Computed values

According to r2SCAN, BK2N2Na (#12) has a r2SCAN starting-point direct band gap of 2.32 eV.
In experiments on PbBr2 (Pnma), the band gap is 4.1 eV (8 K, two-photon excitation spectroscopy). At the r2SCAN level, cotunnite-type lead dibromide (#62) shows a r2SCAN starting-point direct band gap of 3.73 eV.
In experiments on WO3 (monoclinic, P21/c), the band gap is 2.8 eV. At the r2SCAN level, WO3 (P21/c) shows a r2SCAN starting-point direct band gap of 2.35 eV.
In experiments on BiSBr (Pnma), the smallest direct gap is 2.03 eV (film, photothermal deflection spectroscopy). At the r2SCAN level, BiSBr (Pnma) shows a r2SCAN starting-point direct band gap of 2.39 eV.
At the r2SCAN level, HKSiSn (#156) shows a r2SCAN starting-point direct band gap of 1.45 eV.
At the r2SCAN level, HgZn3O4 (C2/c) shows a r2SCAN starting-point direct band gap of 1.16 eV.